Simulation summary

At the GGA-PBE level, rhombohedral PbGe3SSe3 in R3m shows a hole mass (harmonic mean over directions) of 0.253 m_e. At the PBE+U level, triclinic Zn4FeO5 in P1 shows a largest spin moment on one atom of 3.720 μB. According to GGA-PBE, C40 VSi2 (-3% strain applied along the [11-20] axis) has a density of states within about 0.2 eV of the Fermi level of 0.589 states/eV per atom, an energy relative to the unstrained cell of 13.60 meV/atom and a uniaxial stress, positive in tension of -11.62 GPa. At the rev-vdW-DF2 level, rhombohedral ReMoS4 in R3m (at a pressure of 3 GPa) shows a volume of 16.7 Å³/atom. At the PET-MAD-S 1.6 (machine-learned potential) level, rhombohedral Sn2CGe in R3m shows an elastic constant C44 of 31.07 GPa, a Poisson's ratio (Hill average) of 0.284, a Vickers hardness (empirical estimate) of 5.410 GPa, a longitudinal speed of sound in a polycrystal of 4.408 km/s, a transverse speed of sound in a polycrystal of 2.422 km/s and an elastic Debye temperature of 287.4 K. At the SevenNet-l3i5 (machine-learned potential) level, Ta2O5 in Cmmm shows a volume of 14.2 Å³/atom. In experiments on Ta2O5 (Pmmm), the volume is 12.73 Å³/atom (diffraction). According to GGA-PBE, tetragonal ordered KBr0.5I0.5 in P4/mmm has a static dielectric constant of 12.2. At the PBE+D3(BJ) level, hexagonal ordered W0.5Mo0.5STe in P-6m2 (biaxial ε∥ = +3%, (0001) plane) shows a lattice constant a of 3.416 Å, a lattice constant c of 12.70 Å, a density of 7.751 g/cm³, a mean distance to the nearest neighbour of 2.590 Å, a shortest distance from W to its first shell of neighbours of 2.713 Å and a longest distance from W to its first shell of neighbours of 2.713 Å. At the GGA-PBEsol level, rhombohedral Pt3CrSi4 in R3 shows a density of 11.51 g/cm³, a mean distance to the nearest neighbour of 2.463 Å, a lattice constant a of 6.827 Å, a lattice constant c of 8.034 Å and a mean distance from the Pt site to its 13 nearest neighbours of 2.749 Å. According to GGA-PBE, GeHf2O6 in C2 has a shortest distance from O to its first shell of neighbours of 1.759 Å and a longest distance from O to its first shell of neighbours of 1.957 Å. At the r²SCAN level, C15 CaAl2 in Fd-3m shows a formation energy of -0.36 eV/atom. Experiment gives it a formation enthalpy of -100 kJ/mol. At the GFN1-xTB (tight binding) level, rhombohedral In7P4As3 in R3m shows a bulk modulus of 61 GPa. At the r²SCAN level, tetragonal Ru2TaTi in P4/mmm (+1% (001) biaxial strain, out-of-plane dimension fixed) shows a mean distance to the nearest neighbour of 2.702 Å, a shortest distance from Ru to its first shell of neighbours of 2.690 Å and a longest distance from Ru to its first shell of neighbours of 3.235 Å. At the Tersoff (force field) level, hexagonal ordered Si0.5Ge0.5 in P6_3mc (biaxial ε∥ = -3%, (11-20) plane) (remark: without LO-TO splitting) shows a highest zone-center phonon frequency of 542 cm-1. In the lab, Si0.5Ge0.5 (diamond-type random alloy, Fd-3m) shows a highest zone-centre phonon of 490 cm⁻¹ (film, 300 K, Raman scattering). According to GGA-PBE, rhombohedral WTaSi2 in R-3m has a volume of 16.5 Å³/atom. According to r²SCAN+rVV10, rhombohedral SnCdS2 in R3m (-1.5% strain applied along the [1-100] axis) has a mean electron effective mass of 0.36 m_e. At the GGA-PBEsol level, rhombohedral Al2InScO6 in R3 (biaxial ε∥ = +2%, (11-20) plane) shows a lowest optical phonon at the zone centre (negative if imaginary) of 167.6 cm⁻¹. At the GGA-PBE level, rhombohedral WTaC2 in R-3m shows a density of states within about 0.2 eV of the Fermi level of 0.380 states/eV per atom and a mean Fermi velocity of 7.353 10⁵ m/s. At the vdW-DF level, a sheet of TaFeSe4 shows a work function of 4.86 eV. According to GGA-PBEsol, trigonal Co2Fe in P-3m1 has a volume of 10.6 Å³/atom. According to PET-OMat-S (machine-learned potential), orthorhombic CuAg2Co in Pmm2 (remark: without LO-TO splitting) has a highest zone-center phonon frequency of 203 cm-1. According to GGA-PBEsol, monoclinic ordered WGe0.5Si1.5 in C2/m (+1.5% strain applied along the [100] axis) has a lattice constant a of 9.278 Å, a lattice constant b of 9.123 Å, a lattice constant c of 4.577 Å, a density of 10.42 g/cm³, a mean distance to the nearest neighbour of 2.620 Å and a shortest distance from W to its first shell of neighbours of 2.610 Å. According to HSE06@PBE, ZrSi5N8 in Pm (on the lattice of GeSi5N8) has a calculated smallest direct gap of 4.526 eV. At the SevenNet-0 (machine-learned potential) level, orthorhombic CdCaPI in Pmm2 (at a pressure of 1 GPa) shows a volume of 36.0 Å³/atom. At the HSE level, tetragonal TiPbO3 (at a pressure of 16 GPa) shows a calculated band gap of 2.68 eV. According to PET-MAD-S 1.6 (machine-learned potential), monoclinic WSeTe in Pm (remark: doubtful: it includes the strain energy of another functional's geometry) has a formation energy of -0.31 eV/atom. According to HSE, rhombohedral Na3H6TaO7 in R3 (+2.4% (0001) biaxial strain, out-of-plane dimension fixed) has a calculated band gap of 5.78 eV. According to SevenNet-l3i5 (machine-learned potential), HfTa2ZrSi4 in Pmm2 (+3% biaxial strain in the (001) plane, other dimensions held) (remark: doubtful: it relaxed to a cell whose proportions differ from the given one's by over 8%) has an energy relative to the unstrained cell of 32.03 meV/atom and a mean in-plane stress, positive in tension of 9.131 GPa. According to GGA-PBEsol, NiAs-type FeS (at the lattice parameters of FeSe) (remark: without LO-TO splitting) has a highest zone-center phonon frequency of 211 cm-1. At the GW (G0W0@PBE) level, hexagonal La2O3 in P-3m1 (-2.4% (0001) biaxial strain, out-of-plane dimension fixed) shows a calculated smallest direct gap of 5.760 eV. When La2O3 (C-form, Ia-3) is measured, the optical gap is 5.6 eV (film, onset of strong absorption, UV absorption edge). At the GGA-PBEsol level, γ-Ge3N4 in Fd-3m shows a calculated smallest direct gap of 2.132 eV. At the PBE+D3(BJ) level, monoclinic VCl2 in C2/m shows a shortest distance from V to its first shell of neighbours of 2.447 Å and a longest distance from V to its first shell of neighbours of 2.458 Å.